With r2SCAN meta-GGA, we obtain for boron on the nitrogen site (BN) (site 1 of 6) in ordered Hf$_{0.5}$Zr$_{0.5}$N in Pm, #6 (1 in 12) a density of states within about 0.4 eV of the Fermi level of 0.288 states/eV per atom.
With r2SCAN+rVV10, we obtain for TiBr$_{3}$ (titanium(III) bromide) in R-3, #148 a largest spin moment on one atom of 0.889 μB.
Calculations on neutral antimony on the tellurium site (SbTe) (3-fold site) in a sheet of Sb$_{2}$Te$_{3}$ (antimony tritelluride) (under -2% of biaxial strain in its plane, 45-atom cell) with RPBE yield a work function of 4.79 eV.
Calculations on a sheet of CoCl2 in P-3m1 (2 layers) with revPBE yield an electron affinity of 5.36 eV.
With DFT (PBE), we obtain for a (11-20)-oriented surface of CdNiO$_{2}$ in P3m1, #156 (6.5 Å film) a density of states within about 0.2 eV of the Fermi level of 0.354 states/eV per atom, a spin polarisation near the Fermi level of -78.60 % and a largest spin moment on one atom of 1.548 μB.
In the lab, TbVO4 (I41/amd) shows a volume of 13.58 Å³/atom (diffraction). Calculations on TbVO4 in I41/amd with PET-OMat-S+D3(BJ) (machine-learned potential) yield a volume of 13.7 Å³ per atom.
In experiments on Fe (bcc, Im-3m), the work function is 4.68 eV (single crystal, (001) face). With DFT (PBE), we obtain for a (001)-oriented surface of Fe (elemental iron) in Fd-3m, #227 (6.1 Å film) a work function of 4.02 eV.
Calculations on a (110) film of ZnGeAs$_{2}$ (zinc germanium diarsenide) (about 8 Å thick) with LAK yield an electron affinity of 4.52 eV.
Calculations on a (110) film of Na$_{2}$HgO$_{2}$ (about 7 Å thick, with Pb for the outermost Hg) with LAK yield an electron affinity of 3.06 eV.
With r2SCAN meta-GGA, we obtain for the (010) surface of Sn3SeTe2 in C2/m (13.1 Å film) a surface energy of 0.20 J/m².
With rev-vdW-DF2, we obtain for a neutral lead vacancy (VPb) in litharge (plumbous oxide) (32-atom cell, Pb-rich) (remark: doubtful) a formation energy of 4.15 eV.
With r2SCAN+rVV10, we obtain for a sheet of AuI (aurous iodide) in P4$_{2}$/ncm, #138 (1 layer) a mean electron effective mass of 1.22 electron masses.
Calculations on a (11-20)-oriented surface of Si$_{2}$CGe in P3m1, #156 (7.1 Å film) with DFT (PBE) yield an electron affinity of 4.37 eV.
Calculations on Li$_{4}$Cu$_{3}$AgS$_{4}$ in I-42m, #121 with DFT (PBEsol) (remark: doubtful: the gap is so narrow that the bands may be inverted) yield a mean electron effective mass of 0.07 electron masses.
With DFT (PBE), we obtain for a neutral Hf vacancy in HfZrW4 in F-43m (24-atom cell, from the pure elements) a formation energy of 6.30 eV.
Calculations on neutral antimony on the tellurium site (SbTe) in LaSbTe in P4/nmm, #129 (24-atom cell, from the pure elements) with revTPSS (remark: doubtful: it includes the strain energy of another functional's geometry) yield a formation energy of 1.73 eV.
With r2SCAN meta-GGA, we obtain for a neutral S vacancy (V_S) (next to 1 Mo and 2 Ti) in TiMo2ReS8 in Pmm2 (24-atom host supercell) a density of states within about 0.4 eV of the Fermi level of 0.336 states/eV per atom.
With SCAN, we obtain for neutral niobium on the aluminum site (NbAl) in A15 triniobium aluminide (32-atom cell, Al-rich) (remark: doubtful: it includes the strain energy of another functional's geometry) a formation energy of 0.65 eV.
With DFT (PBE), we obtain for a (11-20)-oriented surface of WC-type tantalum(IV) carbide (7.6 Å film) (remark: doubtful) a density of states within about 0.2 eV of the Fermi level of 0.364 states/eV per atom.
Calculations on InAl2N3 in P3m1 with HSE06@PBE yield a calculated widest gap near the Fermi level of 1.637 eV and a calculated gap between filled and empty levels of 1.637 eV.
With PBE+D3(BJ), we obtain for a (11-20)-oriented surface of Cs$_{2}$O (cesium monoxide) in R-3m, #166 (8.5 Å film) (remark: doubtful: it includes the strain energy of another functional's geometry) a surface energy of 0.22 J/m².
With DFT (PBEsol), we obtain for neutral fluorine in an interstitial position (F$_{i}$) in NiO (nickel monoxide) in R-3m, #166 (28-atom cell, Ni-rich) a formation energy of 1.50 eV.
Calculations on a (11-20)-oriented surface of Zr$_{2}$Rh$_{2}$BiSb in R3m, #160 (6.8 Å film) with DFT (PBE) yield a work function of 3.94 eV.
With r2SCAN meta-GGA, we obtain for tantalum on the hafnium site (TaHf) (site 2 of 2) in ordered Hf$_{0.75}$Zr$_{0.25}$O$_{2}$ in P-4m2, #115 (1 in 12) (remark: doubtful: it includes the strain energy of another functional's geometry) a substitution energy of 3.53 eV.
Calculations on chlorine on the sulfur site (ClS) in antifluorite dilithium sulfide (12.5% Cl) with DFT-LDA (remark: doubtful) yield a net spin moment of the cell of 0.015 μB and a largest spin moment on one atom of 0.000 μB.
With DFT (PBE), we obtain for Bi substituting for Si (site 3 of 3) in TaSiC2 in P3m1 (1 in 9) a substitution energy of 3.56 eV.
With DFT (PBEsol), we obtain for EuMnCoAs$_{2}$ in I-4m2, #119 a volume of 16.3 Å³ per atom.
Calculations on a sheet of ZrS$_{2}$ (zirconium disulphide) (under -0.75% of biaxial strain in its plane) with DFT-LDA yield an electron affinity of 5.58 eV.
With DFT (PBEsol), we obtain for a neutral oxygen vacancy (VO) (next to 3 Al) in In$_{2}$ScAlO$_{6}$ in P-6m2, #187 (40-atom cell) a mean outward shift of the defect site's first shell of neighbours of 0.049 Å and a largest shift of a host atom of 0.049 Å.
Experimentally, Pb4SnSe4Te (alloy, Fm-3m) has a band gap of 0.14 eV (300 K, handbook value). Calculations on Pb$_{4}$SnSe$_{4}$Te in R3m, #160 with WC yield a calculated band gap of 0.20 eV.
With HSE06@PBE, we obtain for nitrogen on the oxygen site (NO) (site 3 of 5) in Li$_{2}$H$_{2}$SeO$_{5}$ in P2$_{1}$, #4 (10% N) (remark: doubtful) a calculated widest gap near the Fermi level of 2.878 eV.
With r2SCAN meta-GGA, we obtain for ordered Sn$_{0.25}$Ge$_{0.75}$O$_{2}$ in C2, #5 a formation energy of -1.67 eV per atom.